{"formula": "AlInPSb", "sg": "#160", "xc": "LDA", "ΔEf [eV atom⁻¹]": -0.24}
{"formula": "Sr2WMoO6", "sg": "Fm-3m", "xc": "PBEsol", "remark": "doubtful", "ΔEf [eV atom⁻¹]": -2.50}
{"formula": "Ba2RuSnO6", "sg": "Fm-3m", "xc": "PBEsol", "ΔEf [eV atom⁻¹]": -2.03}
{"formula": "BCMo2", "sg": "#166", "xc": "SevenNet-l3i5 (machine-learned potential)", "remark": "doubtful: it relaxed to a cell whose proportions differ from the given one's by over 8%", "ΔEf [eV atom⁻¹]": -0.09}
{"formula": "L12 Pt3Sc", "xc": "MACE-MPA-0 (machine-learned potential)", "ΔEf [eV atom⁻¹]": -1.06, "observed": "formation enthalpy -380 kJ/mol"}
{"formula": "barium zirconium lead oxide Ba2ZrPbO6", "sg": "#123", "xc": "SevenNet-l3i5 (machine-learned potential)", "ΔEf [eV atom⁻¹]": -2.46}
{"formula": "A15 trimolybdenum silicide", "xc": "LAK", "remark": "doubtful: it includes the strain energy of another functional's geometry", "ΔEf [eV atom⁻¹]": -0.26, "observed": "formation enthalpy -116.4 kJ/mol (298 K, Knudsen effusion)"}
{"formula": "CGePbSn", "sg": "#25", "xc": "PBE", "ΔEf [eV atom⁻¹]": 0.78}
{"formula": "yttrium indium nitride Y2InN3", "sg": "#139", "xc": "PBE", "ΔEf [eV atom⁻¹]": -1.04}
{"formula": "CO8Si2Sn", "sg": "#65", "xc": "PBE", "ΔEf [eV atom⁻¹]": -1.33}
{"formula": "CdI2 (cadmium(II) iodide)", "case": "2D sheet", "xc": "PBE", "ΔEf [eV atom⁻¹]": -0.83}
{"formula": "Cd3H4O5", "sg": "#164", "xc": "MACE-MPA-0+D3(BJ) (machine-learned potential)", "ΔEf [eV atom⁻¹]": -1.21}
{"formula": "yttrium aluminum indium nitride YAl3In2N6", "sg": "#156", "xc": "r2SCAN", "ΔEf [eV atom⁻¹]": -0.82}
{"formula": "BeSeTeZn", "sg": "#156", "xc": "r2SCAN", "ΔEf [eV atom⁻¹]": -0.58}
{"formula": "HfNb3N4", "sg": "Pm-3m", "xc": "MACE-MPA-0 (machine-learned potential)", "ΔEf [eV atom⁻¹]": -1.15}
{"formula": "BaMo2As2", "sg": "I4/mmm", "xc": "optB88-vdW", "ΔEf [eV atom⁻¹]": -0.55}
{"formula": "chalcopyrite magnesium silicon nitride", "xc": "MACE-MPA-0+D3(BJ) (machine-learned potential)", "ΔEf [eV atom⁻¹]": -1.34}
{"formula": "γ-titanium monohydride", "sg": "#131", "xc": "PBE", "ΔEf [eV atom⁻¹]": -0.37}
{"formula": "intermetallic NiCuIn", "sg": "#194", "xc": "PBEsol", "ΔEf [eV atom⁻¹]": 0.05}
{"formula": "SnMo2CGe2", "sg": "P3m1", "xc": "rev-vdW-DF2", "remark": "doubtful: it includes the strain energy of another functional's geometry", "ΔEf [eV atom⁻¹]": 0.56}
{"formula": "KTlBr2", "sg": "P-3m1", "xc": "PBE", "ΔEf [eV atom⁻¹]": -1.38}
{"formula": "magnesium manganese telluride MgMnTe4", "sg": "#14", "xc": "SevenNet-0 (machine-learned potential)", "ΔEf [eV atom⁻¹]": -0.36}
{"formula": "barium bismuth niobium oxide Ba2BiNbO6", "sg": "#38", "xc": "r2SCAN", "ΔEf [eV atom⁻¹]": -2.60}
{"formula": "zircon lutetium orthovanadate", "xc": "r²SCAN+rVV10", "remark": "doubtful: it includes the strain energy of another functional's geometry", "ΔEf [eV atom⁻¹]": -3.39}